Within DFT (PBEsol), Mg<sub>3</sub>BiClI<sub>2</sub> [Pm, #6] is found to have a volume per atom of 37 Å^3/atom.

La<sub>6</sub>Cd<sub>3</sub>In [Pmm2, #25] was studied in hybrid DFT (HSE06), where its E<sub>f</sub> equals -0.3 eV/atom.

As measured, MgTe (P63mc) has a volume of 32.42 Å³/atom (diffraction). NaCl-type MgTe was studied in GAM, where its volume per atom equals 28 Å^3/atom.

Measurements on InGaP2 (alloy, F-43m) at ambient pressure find a highest zone-centre phonon of 372 cm⁻¹ (infrared transmission). InGaP2 [P3m1] (at 0.5 GPa) was studied in DFT (PBEsol) (remark: without LO-TO splitting), where its highest-frequency Γ mode without LO–TO splitting equals 356 1/cm.

Ti<sub>5</sub>Ir<sub>3</sub> [P4/mmm, #123] was studied in DFT (r2SCAN), where its ρ<sub>ph</sub>(300 K) in the ab plane equals 36.08 micro-ohm cm, its c-axis ρ<sub>e</sub>-ph at 300 K equals 135.1 micro-ohm cm, its dimensionless electron–phonon coupling λ<sub>el</sub>-ph equals 0.555 and its electron mean free path λ (300 K) equals 5.657 nm.

ullmannite-type IrSbSe was studied in DFT-LDA (remark: doubtful: it includes the strain energy of another functional's geometry), where its E<sub>f</sub> equals -0.5 eV/atom.

Zn3Ge [Pm-3m] was studied in PET-OMAD-S (machine-learned potential), where its E<sub>f</sub> equals 0.1 eV/atom.

Ag2CdGeCl6 [R3] was studied in r2SCAN+rVV10+SOC, where its CBM effective mass equals 0.88 m_e.

PtTe5 [P2/m] was studied in hybrid DFT (HSE06), where its density of electronic states g(E) within roughly 0.4 eV on either side of the Fermi level equals 0.179 states/eV per atom.

Within SCAN0, K<sub>2</sub>Mg<sub>2</sub>Si<sub>2</sub>O<sub>7</sub> [P-31m, #162] is found to have a calculated band gap of 8.2 eV.

Within DFT (PBEsol), CaAl<sub>2</sub>C<sub>2</sub> [P-3m1, #164] (at 2 GPa) is found to have a volume per atom of 13 Å^3/atom.

Ca<sub>4</sub>TeSeF<sub>4</sub> [Cmmm, #65] (biaxially strained by +2% in the (001) plane) was studied in DFT (r2SCAN), where its strain energy E<sub>s</sub> equals 4.761 meV/atom and its average of the two in-plane principal stresses (tension taken as positive) equals 2.000 GPa.

Sn3PbSe2Te2 [Fmm2] was studied in B3LYP, where its volume per atom equals 35 Å^3/atom.

Within DD-r2SCANH, macedonite (PbTiO<sub>3</sub>) (+2% strain applied along the [100] axis) is found to have a calculated lowest direct band-gap energy E<sub>dir</sub> of 4.196 eV.

Within DFT (r2SCAN), ZrMn2O6 [P-31m] (remark: not the ground state) is found to have a volume per atom of 10 Å^3/atom.

Within DFT (r2SCAN), K<sub>2</sub>CdSnS<sub>4</sub> [I-42m, #121] (biaxially strained by +1.5% in the (110) plane) is found to have a strain energy E<sub>s</sub> of 2.305 meV/atom and an average of the two in-plane principal stresses (tension taken as positive) of 0.940 GPa.